compound	symmetry	case	method	computed Eg^dir [eV]	observed
ordered Sc0.25Ga0.25Al0.5N	No. 111	at 15 GPa	DFT-PBEsol	3.604	-
delafossite ScCuO2	No. 166	-	r²SCAN+D3(BJ)	2.458	optical gap 3.88 eV (3-layer polytype, powder, UV-vis absorption spectra)
Sc5AlN6	No. 157	-	RPBE	0.819	-
rutile SnO2	P42/mnm	-	PBE0	3.459	band gap 3.6 eV (300 K, optical)